{"compound": "rhombohedral Y₂CS", "space_group": "R-3m", "method": "r2SCAN-L", "volume [Å³/atom]": 18.8}
{"compound": "La3YSc2O6", "space_group": "C2/m", "system": "-1% uniaxial strain along [001]", "method": "DFT (PBEsol)", "volume [Å³/atom]": 19.4}
{"compound": "tetragonal MgScAl₆", "space_group": "P4/mmm", "system": "(001) in-plane biaxial strain of -0.5%", "method": "MS-B86bl", "volume [Å³/atom]": 17.5}
{"compound": "trigonal ordered In₀.₇₅Ga₀.₁₂₅Al₀.₁₂₅N", "space_group": "P3m1", "method": "GFN1-xTB (tight binding)", "volume [Å³/atom]": 16.0}
{"compound": "triclinic Ag₂Mo₂O₇", "method": "PBE0-1/3", "volume [Å³/atom]": 14.1, "experimental value": "volume = 13.36 Å³/atom (diffraction)"}
{"compound": "AsNS2F6", "space_group": "C2/m", "system": "at 4 GPa", "method": "vdW-DF3-opt1", "volume [Å³/atom]": 13.2}
{"compound": "tetragonal MnGe₂", "space_group": "I4/mcm", "method": "rVV10", "volume [Å³/atom]": 15.2}
{"compound": "rhombohedral Y₅N", "space_group": "R-3m", "method": "DFT (PBEsol)", "volume [Å³/atom]": 25.6}